Calculated properties

Crystal; Symmetry; System; expt.; Method; Volume per atom [Å^3/atom]
CaGaGe; P6_3/mmc, no. 194; -; volume 22.31 Å³/atom (diffraction); r2SCAN; 22.2
BaCaRh4In2; P2/m, no. 10; biaxially strained by +1.2% in the (001) plane; -; PET-OMat-S (machine-learned potential); 25.4